{"compound": "Co₂Mn₂Y", "space_group": "I4/mmm", "system": "in the unit cell of YTi₂Co₂", "method": "r2SCAN meta-GGA", "calculated VBM–CBM gap [eV]": 0.00}
{"compound": "BiSnGa", "space_group": "I4mm", "system": "-1% (100) biaxial strain", "method": "optB88-vdW", "calculated VBM–CBM gap [eV]": 0.00}
{"compound": "ScNaSSe", "space_group": "R3m", "system": "in the unit cell of NaYSSe", "method": "TASK", "calculated VBM–CBM gap [eV]": 2.67}
{"compound": "ZnCd₅STe₅", "space_group": "P3m1", "method": "HSE06 hybrid DFT", "calculated VBM–CBM gap [eV]": 1.16}
{"compound": "GaBSi₄As₂", "space_group": "I4̄", "method": "HSE06 hybrid DFT", "calculated VBM–CBM gap [eV]": 0.60}
{"compound": "Ag₂SrS₂", "space_group": "I4₁/amd", "method": "PBE0", "calculated VBM–CBM gap [eV]": 3.75}
{"compound": "PbGeSi₄N₈", "space_group": "Pm", "method": "GFN1-xTB (tight binding)", "calculated VBM–CBM gap [eV]": 2.23}
{"compound": "In₂O₃", "space_group": "C2/m", "system": "at 8 GPa", "method": "HSE06 hybrid DFT", "calculated VBM–CBM gap [eV]": 2.33, "expt.": "In2O3 (Ia-3) at ambient pressure: band gap = 2.95 eV (ceramic, diffuse reflectance)"}
{"compound": "Ir₂SrSi₂", "space_group": "I4/mmm", "system": "-1.5% uniaxial strain parallel to [100]", "method": "HSE06 hybrid DFT", "calculated VBM–CBM gap [eV]": 0.00}
{"compound": "Al₂Cu₂PtIrTi₂", "space_group": "P4̄m2", "method": "r2SCAN meta-GGA", "calculated VBM–CBM gap [eV]": 0.00}
{"compound": "VKS₂O₈", "space_group": "C2/m", "method": "sX-LDA", "calculated VBM–CBM gap [eV]": 3.77}
{"compound": "AuYOS", "space_group": "Cmme", "system": "+1% (001) biaxial strain", "method": "HSE06 hybrid DFT", "calculated VBM–CBM gap [eV]": 1.23}
{"compound": "ordered In₂S₀.₅Se₂.₅", "space_group": "C2/m", "method": "r2SCAN+D4", "calculated VBM–CBM gap [eV]": 0.00}
{"compound": "In₃MgBa", "space_group": "I4̄m2", "system": "at 3 GPa", "method": "DFT-LDA", "calculated VBM–CBM gap [eV]": 0.00}
{"compound": "InMg₃Zn₄La₄", "space_group": "Pm", "system": "in the unit cell of La₄Zn₄Al₃In", "method": "HSE06 hybrid DFT", "calculated VBM–CBM gap [eV]": 0.00}
{"compound": "ordered Sc₀.₂₅In₀.₇₅N", "space_group": "Pm3̄m", "method": "r2SCAN meta-GGA", "calculated VBM–CBM gap [eV]": 0.61}
{"compound": "SiO2", "space_group": "P6322", "method": "r2SCAN meta-GGA", "calculated VBM–CBM gap [eV]": 6.17, "expt.": "SiO2 (phase not stated): band gap = 9.0 eV (indirect)"}
{"compound": "C₅H₁₁NO₅", "space_group": "Cc", "system": "at 2 GPa", "method": "optB88-vdW", "calculated VBM–CBM gap [eV]": 5.04}
{"compound": "Zr2Te", "space_group": "Cmcm", "system": "-3% biaxial strain in the (010) plane", "method": "rMS-RPBEl", "calculated VBM–CBM gap [eV]": 0.00}
{"compound": "HfAl₂BaO₆", "space_group": "R32", "method": "r2SCAN meta-GGA", "calculated VBM–CBM gap [eV]": 3.79}
{"compound": "CaCsSbCl₆", "space_group": "P312", "method": "DD-r2SCANH", "calculated VBM–CBM gap [eV]": 5.98}
{"compound": "CeNi", "space_group": "Cmcm", "system": "+0.5% uniaxial strain along [010]", "method": "HSE06 hybrid DFT", "calculated VBM–CBM gap [eV]": 0.00, "expt.": "unstrained CeNi (Cmcm): band gap = 0 eV (a metal, no gap)"}
{"compound": "FeRu₂LaO₆", "space_group": "R3", "system": "-2.4% (0001) biaxial strain", "method": "r2SCAN meta-GGA", "calculated VBM–CBM gap [eV]": 0.00}
{"compound": "MoW₂S₄Te₂", "space_group": "Cm", "system": "+2% uniaxial strain parallel to [010]", "method": "HSE06+D3(BJ)", "calculated VBM–CBM gap [eV]": 1.22}
{"compound": "SnTl₄Se₈", "space_group": "R3m", "method": "HSE06 hybrid DFT", "calculated VBM–CBM gap [eV]": 0.00}
{"compound": "Lu₂O₃", "space_group": "R3̄c", "method": "HSE06 hybrid DFT", "calculated VBM–CBM gap [eV]": 5.91, "expt.": "Lu2O3 (cubic, Ia-3): band gap = 5.8 eV"}
{"compound": "Al₆Pt₂Mo₂Nb", "space_group": "Cm", "method": "HSE06 hybrid DFT", "calculated VBM–CBM gap [eV]": 0.00}
{"compound": "WSiO₄", "space_group": "I4₁md", "system": "ordered, space group I41md", "method": "HSE06 hybrid DFT", "calculated VBM–CBM gap [eV]": 1.83}
{"compound": "Ta₃B₄", "space_group": "Immm", "system": "+1.5% uniaxial deformation along [001], cell otherwise fixed", "method": "DFT (PBEsol)", "calculated VBM–CBM gap [eV]": 0.00}
{"compound": "KCa2BiO5", "space_group": "Immm", "method": "DD-PBE0", "calculated VBM–CBM gap [eV]": 3.91}
{"compound": "Sn₂AuSr", "space_group": "Cmcm", "method": "DFT (PBEsol)", "calculated VBM–CBM gap [eV]": 0.00}
{"compound": "BaZn2Bi2", "space_group": "P-3m1", "method": "HSE12s", "calculated VBM–CBM gap [eV]": 0.00}